DFT results

Calculations on the (100) surface of Nd2CdGe2 (space group P4/mbm) (ending in half a plane of Cd over Ge) with DFT (r2SCAN) yield a vacuum work function of 3.82 eV.

Calculations on CePdIn4(010) (space group #63) (outermost layer 2 In, subsurface In) with DFT (r2SCAN) yield a vacuum work function of 4.05 eV.

With DFT (r2SCAN), we obtain for TiMn2 Laves phase(0001) (outermost layer Mn, subsurface Ti) a vacuum work function of 3.50 eV.

Calculations on Y5PTe5(010) (space group #12) (outermost layer Y5PTe5, subsurface Y5PTe5) with r2SCAN+rVV10 yield a vacuum work function of 3.50 eV.

Calculations on CaCr2Al20(100) (space group #227) (outermost layer 2 Al, subsurface 4 Al (out of CaAl4) and 2 Al) with DFT (r2SCAN) yield a vacuum work function of 4.43 eV.

Calculations on the (001) surface of ZrGeTe (space group P4/nmm) (ending in Te over Zr) with DFT (r2SCAN) yield a vacuum work function of 4.77 eV.

Calculations on Ta2B(110) (space group #140) (outermost layer 2 Ta, subsurface Ta) with DFT (r2SCAN) yield a vacuum work function of 4.37 eV.

With DFT (r2SCAN), we obtain for the (001) surface of Ba8RhPtAu2 (space group P2/m) (ending in 2 Ba over 2 Ba and RhPt) a vacuum work function of 2.30 eV.

Calculations on the (100) surface of Li2PdSb (space group F-43m) (ending in LiPd over LiSb) with DFT (r2SCAN) yield a vacuum work function of 3.23 eV.

With DFT (r2SCAN), we obtain for Sr2Nb5O9(101) (space group #123) (outermost layer a half-occupied layer of O, subsurface SrNbO, NbO, SrNbO, 2 O and Nb2O2) a vacuum work function of 2.55 eV.

Calculations on LaIr2GaSi(100) (space group #129) (outermost layer LaIr2GaSi, subsurface LaIr2GaSi) with DFT (r2SCAN) yield a vacuum work function of 3.84 eV.

With DFT (r2SCAN), we obtain for MgCu2-type HfMo2(111) (outermost layer a half-occupied layer of Mo, subsurface Hf) a vacuum work function of 3.15 eV.

With r2SCAN+rVV10, we obtain for 1T''-VTe2(40-1) (outermost layer Te, subsurface Te, V, Te and V) a vacuum work function of 5.29 eV. In experiments on VTe2 (P-3m1), the work function is 4.7 eV (film, 1 layer, (001) face, 300 K, synchrotron photoemission).

Calculations on Ni19Ge12(110) (space group #5) (outermost layer Ni6Ge2, subsurface 2 Ge) with DFT (r2SCAN) yield a vacuum work function of 4.91 eV.

With DFT (r2SCAN), we obtain for the (001) surface of Y5PdAl4 (space group P4/mmm) (ending in Al over Y, Al, Y, Al, Y and Al) a vacuum work function of 3.97 eV.

Calculations on A15 Ti3Sb(110) (outermost layer Sb, subsurface Ti) with DFT (r2SCAN) yield a vacuum work function of 4.49 eV.

With r2SCAN+rVV10, we obtain for the (001) surface of AuTe2F (space group Cm) (ending in Te over Au) a vacuum work function of 5.61 eV.

With DFT (r2SCAN), we obtain for TbNiGe3(001) (space group #65) (outermost layer NiGe2, subsurface TbGe) a vacuum work function of 5.06 eV.

With DFT (r2SCAN), we obtain for DyNiSb2(101) (space group #129) (outermost layer Sb, subsurface NiSb) a vacuum work function of 4.55 eV.

With DFT (r2SCAN), we obtain for ScSnO2(0001) (space group #166) (outermost layer a half-occupied layer of Sn, subsurface O) a vacuum work function of 2.98 eV.

With DFT (r2SCAN), we obtain for hexagonal ZrPt3(0001) (outermost layer ZrPt3, subsurface ZrPt3) a vacuum work function of 4.96 eV.

Calculations on Li3Ta12O31(001) (space group #6) (outermost layer O, subsurface Ta2O3) with DFT (r2SCAN) yield a vacuum work function of 5.30 eV.

With DFT (r2SCAN), we obtain for TmCo2B2C(101) (space group #139) (outermost layer a half-occupied layer of Tm, subsurface Co) a vacuum work function of 2.95 eV.

Calculations on BaTaS3(21-30) (space group #194) (outermost layer a half-occupied layer of S, subsurface S (out of BaS), Ba (out of BaS), a half-occupied layer of S and 2 Ta) with DFT (r2SCAN) yield a vacuum work function of 3.58 eV.